crystal; space group; system; theory; remark; result; lab value
RuTa4W; P4/mmm; -; rMS-RPBEl; -; volume per atom 16.7 Å³ per atom; -
tungstenite (tungsten disulfide); P6_3/mmc; uniaxial strain ε = +1% along [1-100]; r2SCAN+D3(BJ); -; "energy difference ΔE with respect to the unstrained lattice 1.300 meV/atom; σ_uniaxial (tensile > 0) 2.364 GPa"; -
AlRh2Zn; P4/mmm; -; PBEsol; -; "lowest Γ-point phonon frequency excluding acoustic modes (imaginary reported as negative) 140.9 1/cm; phonon-limited basal-plane resistivity at 300 K 3.295 μΩ-cm; 300 K lattice-scattering resistivity along c 3.846 μΩ-cm; total EPC strength λ 0.102; electron mean free path at 300 K 35.27 nm"; -
rhombohedral boron nitride; -; -; TASK; -; calculated E_g 5.66 eV; optical gap 5.95 eV (3-layer polytype, 8 K, micro-photoluminescence)
zinc blende gallium nitride; -; biaxially strained by -2% in the (110) plane; Stillinger-Weber (force field); -; volume per atom 11.2 Å³ per atom; unstrained GaN (P63mc): volume 11.52 Å³/atom (diffraction)
ZrHfAlC; P-3m1; on the lattice of ZrNbAlC; BEEF-vdW; -; calculated E_g 0.00 eV; -
LiCu2VS4; P-42m; -; PBEsol; -; heat of formation -0.79 eV/atom; -
Ba6S2Se3Te; C2/m; -; PBEsol; doubtful; direction-averaged hole mass m_h (harmonic mean) 0.512 m_0; -